AsSb$_3$SeTe$_5$ (space group Cm, no. 8) was studied in PBE+D3(BJ), where its volume equals 29 Å³/atom.

Within rVV10, Ga2TeSe (space group P-6m2) (at 3 GPa) is found to have a volume of 26 Å³/atom.

Within LDA, CsCl-type lanthanum monotelluride is found to have a volume of 29 Å³/atom. When LaTe (Fm-3m) is measured, the volume is 33.22 Å³/atom (diffraction).

Within PBE, rocksalt yttrium monosulfide (space group Fm$\bar{3}$m, no. 225) is found to have a volume of 21 Å³/atom. In the lab, it shows a volume of 20.65 Å³/atom (diffraction).

Within MACE-MPA-0 (machine-learned potential), HfTaCSi (space group P4/mmm) is found to have a volume of 15 Å³/atom.

TaNbC (space group P3m1) (+4.5% biaxial strain in the (10-10) plane) was studied in PET-OMat-S (machine-learned potential), where its volume equals 15 Å³/atom.

Within PBE, ordered Sn$_{0.5}$Si$_{0.5}$O$_2$ (space group I4$_1$/a, no. 88) is found to have a volume of 10 Å³/atom.

Within PET-MAD-S 1.6+D3(BJ) (machine-learned potential), HfSe$_2$SnTe$_2$ (space group C2, no. 5) (-1.5% uniaxial strain parallel to [100]) is found to have a volume of 34 Å³/atom.

ordered Hf$_{0.25}$Zr$_{0.75}$N (space group Cmmm, no. 65) ((010) in-plane biaxial strain of +1.6%) was studied in PET-OMat-S (machine-learned potential), where its volume equals 12 Å³/atom.

Al$_5$InN$_6$ (space group P3m1, no. 156) was studied in LDA, where its volume equals 11 Å³/atom.

CuLiS$_2$ (space group Pnnm, no. 58) ((010) in-plane biaxial strain of -4.5%) was studied in PET-OMAD-S+D3(BJ) (machine-learned potential), where its volume equals 14 Å³/atom.

Within PBEsol+D3(BJ), cubic copper(I) telluride is found to have a volume of 18 Å³/atom.

beta-quartz silica was studied in Tersoff (force field), where its volume equals 14 Å³/atom. Experimentally, SiO2 (P6222) has a volume of 13.23 Å³/atom (diffraction).

Within LDA, hexagonal diamond Si (space group P63/mmc) is found to have a volume of 20 Å³/atom. In the lab, Si (Fd-3m) shows a volume of 20.02 Å³/atom (298 K, diffraction).

Within PBE, C$_5$CrTi$_4$ (space group R$\bar{3}$m, no. 166) ((0001) in-plane biaxial strain of -1%) is found to have a volume of 10 Å³/atom.

Within PBE, ordered W$_{0.5}$Mo$_{0.5}$Co$_3$ (space group P$\bar{6}$m2, no. 187) (-1.5% uniaxial strain parallel to [11$\bar{2}$0]) is found to have a volume of 11 Å³/atom.

LaNi4Ga (space group P-6m2) was studied in PBE, where its volume equals 15 Å³/atom.

Within PET-OMAD-S (machine-learned potential), Ti2W2AlC3 (space group P3m1) (-2% uniaxial strain along [0001]) is found to have a volume of 12 Å³/atom.

ordered GeHf$_{0.5}$Zr$_{0.5}$O$_3$ (space group I4mm, no. 107) (under an applied pressure of 6 GPa) was studied in r2SCAN, where its volume equals 13 Å³/atom.

C$_3$HfTa$_2$ (space group Immm, no. 71) was studied in LDA, where its volume equals 11 Å³/atom.

Within PET-MAD-S 1.6 (machine-learned potential), Li$_4$N$_4$NbSc (space group P2/m, no. 10) is found to have a volume of 9 Å³/atom.

Within LDA, rocksalt indium nitride is found to have a volume of 13 Å³/atom. Experimentally, InN (P63mc) has a volume of 15.39 Å³/atom (diffraction).

Within PBEsol+D3(BJ), ordered In$_{0.5}$Al$_{0.5}$P$_{0.5}$As$_{0.5}$ (space group R3m, no. 160) is found to have a volume of 23 Å³/atom.

Within MACE-MPA-0 (machine-learned potential), Cu7Al2Ga2 (space group P-6m2) is found to have a volume of 14 Å³/atom.

Within PET-OMat-S (machine-learned potential), Pb$_4$Pt (space group Ccce, no. 68) is found to have a volume of 29 Å³/atom. When Pb4Pt (P4/nbm) is measured, the volume is 26.55 Å³/atom (diffraction).

AgFOSr (space group P4/nmm, no. 129) was studied in PET-OMat-S (machine-learned potential), where its volume equals 16 Å³/atom.

W3Mo3B2P2 (space group Amm2) (+1% biaxial strain in the (001) plane) was studied in PBEsol, where its volume equals 13 Å³/atom.

Within PBE, rock-salt NbC (space group Fm-3m) (-4.5% biaxial strain in the (111) plane) is found to have a volume of 11 Å³/atom. In experiments on unstrained NbC (Fm-3m), the volume is 11.16 Å³/atom (diffraction).

Zr2Ag (space group I4/mmm) was studied in PET-OMat-S (machine-learned potential), where its volume equals 22 Å³/atom. Experimentally, it has a volume of 21.08 Å³/atom (diffraction).

cubic perovskite CaHfO3 (space group Pm-3m) was studied in PBE (remark: doubtful), where its volume equals 14 Å³/atom.

KCuVO3 (space group C2/c) was studied in PBE+U, where its volume equals 17 Å³/atom.

Within r2SCAN, V2TaTiC4 (space group P2/c) (+0.75% biaxial strain in the (100) plane) is found to have a volume of 10 Å³/atom.